Computed values

PET-OMAD-S (machine-learned potential) gives Ti3Mo3C4Si2 [P3m1, #156] (-0.8% (0001) biaxial strain) a volume of 11.6 Å³ per atom.
DFT (PBE) predicts that rhombohedral CsGeBr3 [R3m, #160] (-1% (0001) biaxial strain) has a volume of 38.5 Å³ per atom.
DFT (PBE) gives a sheet of BiSb3Se3Te3 (remark: doubtful) an electron affinity of 4.28 eV.
DFT (PBE) predicts that a sheet of GeMoTe3 (remark: doubtful) has a work function of 4.83 eV.
DFT (PBEsol) predicts that Hf2Ta3C5 [R-3m, #166] (under uniaxial strain of +1% in the [1-100] direction) has a density of states within about 0.2 eV of the Fermi level of 0.256 states/eV per atom, an energy relative to the unstrained cell of 1.647 meV/atom and a uniaxial stress, positive in tension of 4.989 GPa.
DFT (PBEsol) predicts that cubic CsPbBr3 has a shear modulus (Hill average) of 8.73 GPa, a Young's modulus (Hill average) of 23.02 GPa, an elastic constant C11 of 51.78 GPa, an elastic constant C12 of 5.77 GPa and an elastic constant C44 of 3.94 GPa. Experimentally, it has a C44 of 2.45 GPa (at 420 K, by inelastic neutron scattering, on a single crystal). Experimentally, CsPbBr3 (Pnma) has a Young's modulus of 15.8 GPa.
PBE+U predicts that AgV2TiF11 [C2/m, #12] has a lattice constant a of 8.752 Å, a lattice constant b of 7.008 Å, a lattice constant c of 7.325 Å and a β of the conventional cell of 112.0 °.
MACE-MPA-0 (machine-learned potential) predicts that ordered Hf0.5Zr0.5C [R-3m, #166] (strained +3.6% in shear between [0001] and [1-100]) has an energy relative to the unstrained cell of 10.15 meV/atom and a shear stress of 6.928 GPa.
CHGNet 0.3.0 (machine-learned potential) predicts that Ta2NbSi6 [C222, #21] (-0.5% (001) biaxial strain) has an energy relative to the unstrained cell of 0.548 meV/atom and a mean in-plane stress, positive in tension of -0.909 GPa.
MS2 gives a two-dimensional (2D) nanosheet of SnSe an ionization energy of 4.77 eV.
DFT (PBEsol) predicts that ferroelectric LiNbO3 [R3c] (-3% uniaxial strain along [1-100], other dimensions held) (remark: doubtful) has an electron effective mass of 1.21 electron masses.
DFT (PBE) predicts that HgZnSTe [R3m] (at 8 GPa) has a lattice constant a of 4.127 Å, a lattice constant c of 20.10 Å, a density of 7.152 g/cm³, a mean distance to the nearest neighbour of 2.397 Å, a shortest distance from Te to its first shell of neighbours of 2.542 Å and a longest distance from Te to its first shell of neighbours of 2.720 Å.